Computed values

PBE gives GaAlIn₂Se₆ (space group No. 8) a mass per unit volume of 5.235 g/cm^3, an avg. NN distance r_NN of 2.558 Å, an a of 16.92 Å, a length of lattice vector b of 3.980 Å, a c-axis lattice parameter of 7.677 Å and a lattice angle β of the conventional cell of 100.9 °.
rVV10 gives ReNBr (space group P-6m2) a mass per unit volume of 10.44 g/cm^3, an avg. NN distance r_NN of 2.393 Å, an a of 2.987 Å, a c-axis lattice parameter of 11.53 Å and an average N-site bond length (3 nearest neighbors) of 2.100 Å.
LDA gives Al₂InBSb₄ (space group No. 160) a mass per unit volume of 5.142 g/cm^3, an avg. NN distance r_NN of 2.518 Å, an a of 4.217 Å, a c-axis lattice parameter of 41.93 Å and an avg. 1NN shell distance (Sb site) of 2.577 Å.
PBEsol gives barium metaantimonate (space group No. 162) a mass per unit volume of 5.587 g/cm^3, an avg. NN distance r_NN of 2.085 Å, an a of 5.335 Å, a c-axis lattice parameter of 5.750 Å and an average Ba-site bond length (6 nearest neighbors) of 2.689 Å. In the lab, BaSb2O6 (P-31m) shows a = 5.304, c = 5.76 Å (294 K, diffraction).
PBE gives Co₂PdPtSi₄ (space group No. 6) a mass per unit volume of 8.206 g/cm^3, an avg. NN distance r_NN of 2.326 Å, an a of 5.303 Å, a length of lattice vector b of 3.417 Å, a c-axis lattice parameter of 5.938 Å and a lattice angle β of the conventional cell of 90.78 °.
PBEsol predicts that lutetium sesquioxide (space group No. 167) has a mass per unit volume of 9.788 g/cm^3, an avg. NN distance r_NN of 2.178 Å, an a of 5.624 Å, a c-axis lattice parameter of 14.79 Å and an average Lu-site bond length (6 nearest neighbors) of 2.236 Å. Measurements on Lu2O3 (bcc, Ia-3) find a density of 9.42 g/cm³.
PBEsol gives Sn₂InCu (space group No. 164) a mass per unit volume of 7.483 g/cm^3, an avg. NN distance r_NN of 2.737 Å, an a of 4.347 Å, a c-axis lattice parameter of 5.638 Å and an average Cu-site bond length (8 nearest neighbors) of 2.737 Å.
r²SCAN+D3(BJ) predicts that Bi2S2Te (space group I41md) has a mass per unit volume of 6.217 g/cm^3, an avg. NN distance r_NN of 2.678 Å, an a of 6.938 Å, a c-axis lattice parameter of 13.53 Å and an average Bi-site bond length (2 nearest neighbors) of 2.579 Å.
PBE predicts that PdPtFe (space group No. 44) has a mass per unit volume of 13.59 g/cm^3, an avg. NN distance r_NN of 2.695 Å, an a of 2.752 Å, a length of lattice vector b of 3.764 Å, a c-axis lattice parameter of 8.430 Å and an average Pd-site bond length (12 nearest neighbors) of 2.748 Å.
PBEsol gives MgCdS₂ (space group No. 156) a mass per unit volume of 3.518 g/cm^3, an avg. NN distance r_NN of 2.474 Å, an a of 4.070 Å, a c-axis lattice parameter of 13.22 Å and an average Mg-site bond length (4 nearest neighbors) of 2.461 Å.
PBE predicts that Co2CuIn (space group P3m1) has a mass per unit volume of 8.591 g/cm^3, an avg. NN distance r_NN of 2.547 Å, an a of 2.803 Å, a c-axis lattice parameter of 8.417 Å and an average In-site bond length (12 nearest neighbors) of 2.815 Å.
PBEsol gives SrLa (space group R-3m) a mass per unit volume of 4.582 g/cm^3, an avg. NN distance r_NN of 3.818 Å, an a of 3.818 Å, a c-axis lattice parameter of 19.52 Å and a shortest distance between lanthanum and a neighbouring atom of 3.818 Å.
PBEsol predicts that cubic perovskite NbSrO₃ (space group No. 221) has a mass per unit volume of 5.849 g/cm^3, an avg. NN distance r_NN of 2.176 Å, an a of 4.018 Å and an average Nb-site bond length (6 nearest neighbors) of 2.009 Å. Measurements on NbSrO3 (Pm-3m) find a = 4.023 Å (cubic perovskite).
PBEsol gives NaAg₃S₂ (space group No. 72) a mass per unit volume of 5.035 g/cm^3, an avg. NN distance r_NN of 2.401 Å, an a of 6.227 Å, a length of lattice vector b of 12.27 Å, a c-axis lattice parameter of 7.094 Å and an average Na-site bond length (4 nearest neighbors) of 2.724 Å.
PBEsol gives ZnHgSe₂ (space group No. 156) a mass per unit volume of 6.879 g/cm^3, an avg. NN distance r_NN of 2.503 Å, an a of 4.145 Å, a c-axis lattice parameter of 6.877 Å and an average Se-site bond length (4 nearest neighbors) of 2.557 Å.
PBE+D3(BJ) predicts that InTe (space group P63/mmc) has a mass per unit volume of 5.750 g/cm^3, an avg. NN distance r_NN of 2.814 Å, an a of 4.296 Å, a c-axis lattice parameter of 17.52 Å and an average Te-site bond length (3 nearest neighbors) of 2.850 Å. Experimentally, InTe (tetragonal, I4/mcm) has a density of 6.29 g/cm³.
PBE+D3(BJ) predicts that InB3N2P2 (space group Pmm2) has a mass per unit volume of 3.631 g/cm^3, an avg. NN distance r_NN of 1.642 Å, an a of 3.156 Å, a length of lattice vector b of 6.112 Å, a c-axis lattice parameter of 5.624 Å and an average In-site bond length (2 nearest neighbors) of 1.950 Å.
PBEsol gives metallic silver a mass per unit volume of 10.76 g/cm^3 and an a of 4.053 Å. Experiment gives it a density of 10.49 g/cm³ (at STP) and a = 4.09 Å (fcc, in calcined multiphase oxide composite powder, XRD Rietveld refinement).
r2SCAN predicts that HfGeSi (space group No. 22) has a mass per unit volume of 9.214 g/cm^3, an avg. NN distance r_NN of 2.667 Å, an a of 5.117 Å, a length of lattice vector b of 8.754 Å, a c-axis lattice parameter of 8.987 Å and an average Hf-site bond length (10 nearest neighbors) of 2.846 Å.
PBE+D3(BJ) predicts that BiSe₃ (space group No. 123) has a mass per unit volume of 7.291 g/cm^3, an avg. NN distance r_NN of 2.750 Å, an a of 2.995 Å, a c-axis lattice parameter of 11.32 Å and an average Bi-site bond length (6 nearest neighbors) of 2.994 Å.
PBEsol gives TaK₂AsO₆ (space group No. 225) a mass per unit volume of 6.246 g/cm^3, an avg. NN distance r_NN of 2.047 Å, an a of 7.705 Å and an average As-site bond length (6 nearest neighbors) of 1.862 Å.
PBE predicts that SnOS (space group No. 198) has a mass per unit volume of 5.658 g/cm^3, an a of 5.807 Å and an average Sn-site bond length (3 nearest neighbors) of 2.141 Å. When SnOS (phase not stated) is measured, the density is 5.31 g/cm³ (experimental, not X-ray).
r²SCAN+D3(BJ) gives WReVNbS₈ (space group No. 25) a mass per unit volume of 5.995 g/cm^3, an avg. NN distance r_NN of 2.380 Å, an a of 3.232 Å, a length of lattice vector b of 11.94 Å, a c-axis lattice parameter of 5.532 Å and an average V-site bond length (6 nearest neighbors) of 2.361 Å.
PBEsol gives Sn₃ZrTe₈ (space group No. 166) a mass per unit volume of 6.566 g/cm^3, an avg. NN distance r_NN of 2.917 Å, an a of 8.069 Å, a c-axis lattice parameter of 19.76 Å and an average Te-site bond length (3 nearest neighbors) of 2.957 Å.